Computed values

Crystal	Space group	System	observed	Method	Remark	Result
InNi3	I4/mmm	at the lattice parameters of TaNi3	-	GGA-PBE	-	density of electronic states g(E) within roughly 0.2 eV on either side of the Fermi level 1.093 states/eV per atom; mean Fermi speed 2.641 10⁵ m/s; maximum local spin moment 0.000 μ_B
W2Mo2BP	P2_1	uniaxial strain ε = +1.5% along [100]	-	r2SCAN meta-GGA	-	longest W–neighbour distance in the first coordination sphere 2.434 Å; avg. transverse strain ε_T -0.456 %
HFeO2	P-1	at 2 GPa	HFeO2 (Cmc21) at ambient pressure: volume 9.31 Å³/atom (diffraction)	PET-OMat-S (machine-learned potential)	-	mean atomic volume 9.1 Å^3/atom
SnGeSi	Cm	+0.8% biaxial strain in the (100) plane	-	PET-OMat-S (machine-learned potential)	-	energy difference ΔE with respect to the unstrained lattice 1.004 meV per atom; mean biaxial stress (tension positive) 0.796 GPa
Gd2RuAg3	P6_3/mmc	-	-	PBE+U	-	ΔE_f -0.10 eV atom⁻¹
Sr4SbNbO8	C2/m	-	-	GGA-PBE	-	ρ 5.094 g cm⁻³; mean nearest-neighbor separation 2.186 Å; lattice parameter along the a axis 13.49 Å; b lattice parameter 4.220 Å; unit-cell parameter c 8.381 Å; conventional unit-cell parameter β 108.7 °
CoAg2Cu	P2/m	-0.8% isotropic strain within the (010) plane	-	optB88-vdW	-	density of electronic states g(E) within roughly 0.2 eV on either side of the Fermi level 0.910 states/eV per atom; mean Fermi speed 2.903 10⁵ m/s; spin polarization P close to the Fermi level -67.06 %; maximum local spin moment 1.468 μ_B
InGa3O6	Cm	-	-	DFT-LDA	-	CBM effective mass 0.20 m0
B2 TiRu	Pm-3m	-1.6% isotropic strain within the (110) plane	-	SevenNet-l3i5 (machine-learned potential)	-	energy difference ΔE with respect to the unstrained lattice 6.922 meV per atom; mean biaxial stress (tension positive) -4.792 GPa
Ge2SSe	R-3m	-	-	PET-OMat-S (machine-learned potential)	without LO-TO splitting	top zone-centre optical mode 178 1/cm
HfSiO4	I41/amd	+3.38% shear strain between [100] and [001]	-	GGA-PBE	-	energy difference ΔE with respect to the unstrained lattice 4.155 meV per atom; shear stress τ 3.546 GPa
TiNiCu	I4mm	+2% uniaxial strain along [110], other dimensions held	-	PET-OMat-S (machine-learned potential)	-	energy difference ΔE with respect to the unstrained lattice 4.336 meV per atom; longitudinal stress in uniaxial tension (+) or compression (−) 5.324 GPa